Calculated properties

simple cubic tin by DFT (LDA) => volume per atom 27.0 Å³ per atom; vs experiment: Sn (I41/amd): volume 27.05 Å³/atom (diffraction)
Co3Fe8Ni (Pm-3m) by DFT-PBEsol => magnetic moment 2.24 μ_B/atom
GeSi3 (Cmcm), +1.5% uniaxial strain along [001] by GFN1-xTB (tight binding) => volume per atom 22.7 Å³ per atom
molybdenum ditelluride, 2D slab by DFT-PBEsol => electron affinity χ 3.00 eV
Ge7Si (P-43m), (110) in-plane biaxial strain of -2% by DFT-PBEsol => strain-induced change in total energy 9.629 meV/atom, avg. in-plane stress (+ = tension) -3.460 GPa
zinc-blende silver(I) iodide by GW (G0W0 from PBE) => calculated minimum vertical band gap 2.335 eV; vs experiment: band gap 2.8 eV (zincblende)
zirconium dioxide (P42/nmc), external pressure of 6 GPa by DFT-PBE => calculated minimum vertical band gap 4.145 eV; vs experiment: ZrO2 (tetragonal, P42/nmc): smallest direct gap 5.87 eV (film, nanostructure, 5 nm layers in Al2O3 nanolaminate, Al2O3 absorption subtracted, optical transmission and reflection)
Se5Ta2 (Pmm2) by MACE-MPA-0 (machine-learned potential) => E_form -0.36 eV per atom
AlGa3O6 (Cm) by HSE06@PBE => calculated minimum vertical band gap 4.648 eV; vs experiment: Al0.5Ga1.5O3 (alloy, monoclinic beta, C2/m): band gap 5.15 eV (film, XPS energy loss onset)
Fe5Mn (P2/m), +1% (010) biaxial strain, out-of-plane dimension fixed by DFT-PBEsol => calculated energy gap 0.00 eV
PtSeTeZn (P4/mmm) by PET-OMAD-S (machine-learned potential) (remark: without LO-TO splitting) => top zone-centre optical mode 189 1/cm
HfNbSi4 (Amm2) by PW91 (remark: doubtful: it includes the strain energy of another functional's geometry) => E_form -0.43 eV per atom
half-Heusler IrMnSb, +2.4% strain applied along the [001] axis by MACE-MPA-0 (machine-learned potential) => strain-induced change in total energy 3.326 meV/atom, uniaxial stress σ (positive in tension) 2.291 GPa
Ir3O8 (Cmmm) by DFT-PBE => E_form -0.44 eV per atom
Li16N8OTa2 (R-3), (0001) in-plane biaxial strain of +0.75% by DFT-PBE => calculated energy gap 3.39 eV
L12 Pd3Sn by MACE-MPA-0 (machine-learned potential) => volume per atom 16.7 Å³ per atom; vs experiment: volume 15.61 Å³/atom (diffraction)
Cr2Te3 (P-31c), +1% biaxial strain in the (0001) plane by DFT-PBEsol => out-of-plane strain normal to (0001) -0.923 %
tantalum phosphide (P-6m2) by PET-OMat-S (machine-learned potential) => incompressibility 197 GPa; vs experiment: TaP (I41md): bulk modulus 225 GPa (synchrotron XRD in a diamond anvil cell)
AlO3Ti (R3c) by DFT-PBE (remark: doubtful: it includes the strain energy of another functional's geometry) => E_form -2.80 eV per atom
rhombohedral gallium trifluoride by SCAN => volume per atom 11.4 Å³ per atom; vs experiment: volume 11.77 Å³/atom (293 K, diffraction)
O15Pb5V4Zr (Pmm2) by PBE+U => cell parameter a 3.895 Å, b-axis length 19.29 Å, lattice constant c 4.898 Å
In2PdSi2 (P-3m1) by PET-OMAD-S (machine-learned potential) => E_form 0.02 eV per atom
Cu2WS2Se2, sheet by DFT-PBE (remark: doubtful: the differences between the cells may be largely numerical noise or rounding) => CBM effective mass 1.17 m0
CoFeO2 (P3m1) by DFT-PBEsol => E_form -0.74 eV per atom
wurtzite ZnO (P63mc) by HSE06@PBE => calculated energy gap 2.56 eV; vs experiment: band gap 3.3 eV (hexagonal)
platinum diselenide, 2D slab by DFT-HSE06 => calculated energy gap 1.94 eV
Ge2IrNi3Si2 (Pm), (100) in-plane biaxial strain of +1.5% by DFT-r2SCAN => mean density of states in a window of roughly ±0.2 eV centred on E_F 0.276 states/eV per atom
silver sulphide (Cmcm), (100) in-plane biaxial strain of -2.4% by DFT-PBEsol (remark: doubtful) => average high-frequency dielectric constant 11.40, direction-averaged n(0) 3.376; vs experiment: unstrained Ag2S (P21/c): refractive index 3.55 (at 589 nm, only one index listed)
tetragonal InTe (I4/mcm), at 2 GPa by revPBE => calculated energy gap 0.00 eV; vs experiment: InTe (tetragonal TlSe-type, I4/mcm) at ambient pressure: band gap 0.4 eV (77 K, scanning tunnelling spectroscopy)
sulvanite Cu3NbS4 (P-43m) by GW (G0W0 from PBE) => calculated minimum vertical band gap 2.866 eV
disilver trioxide (Fdd2) by DFT-PBEsol (remark: doubtful: the result may have an error that comes from the set-up or the analysis) => CBM effective mass 0.92 m0
AlGa3N2P2 (Cm), +1.5% [010]/[100] shear strain by DFT-PBEsol => mean density of states in a window of roughly ±0.2 eV centred on E_F 0.084 states/eV per atom, strain-induced change in total energy 0.500 meV/atom, shear stress σ_s 0.692 GPa